Calculated properties

compound, symmetry, measured, functional, calculated band gap [eV]
Ag3K3P2, R-3m, -, DD-r2SCANH with spin-orbit coupling, 1.99
NaCuS, Cmcm, -, HSE06, 1.86
Os3Tc, P6_3/mmc, -, r2SCAN, 0.00
GeRh3, Pm-3m, -, r2SCAN, 0.00
ClNbO4, Cc, -, r2SCAN+rVV10, 2.58
O3PoSr, R3c, -, HSE06, 2.97
NbOsSb, F-43m, -, HSE06, 0.93
fergusonite YNbO4, C2/c, band gap 4.4 eV (transmittance), G0W0 with spin-orbit coupling, 5.73
BeCa2N2, I4/mmm, -, HSE06, 2.00
MoZn3, Pm-3m, -, r2SCAN, 0.00
BiPSeS3, P-1, -, HSE06, 2.45
Li2S3Si, Imm2, -, HSE06, 2.61
B2O6RbTa, Cm, -, HSE06, 5.17
thallium(I) telluride, Fm-3m, -, HSE06, 0.00
AcWN3, R3c, -, HSE06, 1.84
lithium hydroxide, P4/nmm, -, rev-vdW-DF2, 4.11